PBEsol run on Sn₂Si₃Ge₃ in No. 6 finished: bulk modulus = 66 GPa
DD-r2SCANH run on lutetium pyrosilicate in No. 12 finished: calculated band gap = 8.3 eV; vs experimental value: optical gap 7.15 eV (10 K, exciton peak in synchrotron VUV luminescence excitation)
HSE06 run on 2H-tungsten ditelluride, +1% uniaxial strain parallel to [0001] finished: calculated smallest direct gap = 1.356 eV
MS-PBEl run on FePdRhGe in No. 216 finished: net magnetic moment = 0.8 μB/atom
HSE06 run on CrB-type YGe, (001) biaxial strain, ε = +0.8% finished: volume = 23 Å³/atom
r2SCAN run on Sn₂Ge₃S₂Se₃ in No. 160, -2.25% uniaxial strain parallel to [0001] finished: energy relative to the unstrained cell = 0.526 meV/atom, uniaxial stress, positive in tension = -0.314 GPa
SevenNet-l3i5 (machine-learned potential) run on strontium orthoplumbate in No. 139 finished: shear modulus (Hill average) = 46.02 GPa, Young's modulus (Hill average) = 119.1 GPa, elastic constant C11 = 169.2 GPa, elastic constant C12 = 38.24 GPa, elastic constant C13 = 65.23 GPa, elastic constant C33 = 198.4 GPa
evGW0@r2SCAN run on K₂HfI₆ in No. 148 finished: calculated band gap = 4.4 eV
PBEsol run on Cu2SiS3 in Imm2, -0.75% biaxial strain in the (010) plane finished: energy relative to the unstrained cell = 1.007 meV/atom, mean in-plane stress, positive in tension = -1.266 GPa
BEEF-vdW run on SrMgPtGe2 in I-4m2 finished: volume = 21 Å³/atom
PBEsol run on MgSc3Co2 in P4/mmm finished: volume = 17 Å³/atom
r2SCAN run on Ni₂GaAl in No. 194 finished: density = 7.018 g/cm³, mean distance to the nearest neighbour = 2.407 Å, lattice constant a = 3.965 Å, lattice constant c = 7.439 Å, shortest distance from Ni to another atom = 2.377 Å
LDA run on Al₄N₃Sb in No. 25 finished: volume = 13 Å³/atom
HSE06 run on BaHfV₂O₈ in No. 164 finished: volume = 17 Å³/atom
r2SCAN run on ZnAl₂SnN₄ in No. 82 (remark: without LO-TO splitting) finished: highest zone-center phonon frequency = 714 cm-1
optB88-vdW run on BaZn₃In in No. 107 finished: calculated band gap = 0.0 eV
PBEsol run on YZnSn₂ in No. 129 finished: lattice constant a = 4.306 Å, lattice constant c = 9.664 Å, density = 7.258 g/cm³, mean distance to the nearest neighbour = 2.933 Å
SevenNet-0 (machine-learned potential) run on CrMnCoSi in F-43m finished: longitudinal speed of sound in a polycrystal = 5.678 km/s, transverse speed of sound in a polycrystal = 2.343 km/s, elastic Debye temperature = 352.0 K
HLE16 run on Pb₂Hg₃Te₅ in No. 119 finished: mean electron effective mass = 0.56 m_e
PBEsol run on Rb2LaBiTe2S2 in P2/m (remark: doubtful: the cell and its end members may not have kept one structure) finished: energy of mixing from Rb2LaBiTe4 and Rb2LaBiS4 in the P2/m structure = 37.55 meV/atom
LDA run on Cd₄HgS₃Se₂ in No. 44 finished: hole mass (harmonic mean over directions) = 0.166 m_e
PET-MAD-S 1.6 (machine-learned potential) run on Mg₂Cd₂HgTe₅ in No. 160 (remark: without LO-TO splitting) finished: highest zone-center phonon frequency = 279 cm-1
r2SCAN run on Li₂Ca₂BrCl₅ in No. 1 finished: lowest optical phonon at the zone centre (negative if imaginary) = 59.30 cm⁻¹
r2SCAN run on zinc-blende beryllium selenide, (001) biaxial strain, ε = +1.5% finished: energy relative to the unstrained cell = 3.322 meV/atom, mean in-plane stress, positive in tension = 2.068 GPa
SevenNet-l3i5 (machine-learned potential) run on NbTa₂Ru₃ in No. 65 finished: volume = 16 Å³/atom
r2SCAN run on Ag₂Au in No. 139 finished: volume = 17 Å³/atom
PBEsol run on Cs3Ag3P2 in R-3m finished: volume = 30 Å³/atom
HSE06 run on VTaNb in No. 107 (remark: without LO-TO splitting) finished: highest zone-center phonon frequency = 215 cm-1
PET-MAD-S 1.6 (machine-learned potential) run on RhPt5 in C2/m finished: bulk modulus = 222 GPa
PBEsol run on ScHfRuPt in No. 216 (remark: without LO-TO splitting) finished: highest zone-center phonon frequency = 242 cm-1
BLYP run on AgInSn2 in P4/mmm finished: formation energy = 0.1 eV/atom
r2SCAN+rVV10 run on CuFe2IO6 in R3 (remark: doubtful) finished: hole mass (harmonic mean over directions) = 6.879 m_e